DFT results

When B₆P (R-3m, No. 166) (at 1.5 GPa) is calculated with GGA-PBE, the volume is 8.7 Å³ per atom. We ran rev-vdW-DF2 on Ga₂BiBr (P-6m2, No. 187) and found that its volume is 31.2 Å³ per atom. When HfPb₅C₃Ge₃ (P3m1, No. 156) is calculated with PET-OMAD-S (machine-learned potential), the volume is 22.4 Å³ per atom. When HfMoN₂ (P-3m1, No. 164) (biaxially strained by -2% in the (11-20) plane) is calculated with PET-MAD-S 1.6 (machine-learned potential), the volume is 10.8 Å³ per atom. When KSrZrNbO₆ (P4/nmm, No. 129) is calculated with GGA-PBEsol, the volume is 13.5 Å³ per atom. We ran rev-vdW-DF2 on WZrSeTe₃ (P3m1, No. 156) and found that its volume is 26.5 Å³ per atom. When GeSi₃C₃Sn (P3m1, No. 156) (at 3 GPa) is calculated with SevenNet-l3i5 (machine-learned potential), the volume is 14.0 Å³ per atom. When SrCeH₆ (R-3m, No. 166) is calculated with MACE-MPA-0 (machine-learned potential), the volume is 10.4 Å³ per atom. When HfMnGa₂ (Cmmm, No. 65) is calculated with GGA-PBEsol, the volume is 15.4 Å³ per atom. When ZnSn₇O₈ (I4mm, No. 107) is calculated with PBE+D3(BJ), the volume is 17.2 Å³ per atom. We ran revTPSS on SrSi2-type BaSi₂ and found that its volume is 25.0 Å³ per atom. Experiment gives BaSi2 (P-3m1) a volume of 25.20 Å³/atom (diffraction). We ran DFT-LDA on Sn₄S₂SeTe (Pm, No. 6) and found that its volume is 25.9 Å³ per atom. When GeGa₂S₄ (R-3m, No. 166) is calculated with DFT-LDA, the volume is 18.2 Å³ per atom. When SnPb₃S₄ (Cmmm, No. 65) is calculated with SevenNet-0 (machine-learned potential), the volume is 26.6 Å³ per atom. We ran GGA-PBE on Hf₄NiBi₂ (I4/mcm, No. 140) and found that its volume is 22.6 Å³ per atom. We ran PET-OMat-S (machine-learned potential) on MgZn₂O₃ (Cm, No. 8) (biaxially strained by +1.6% in the (001) plane) and found that its volume is 12.5 Å³ per atom.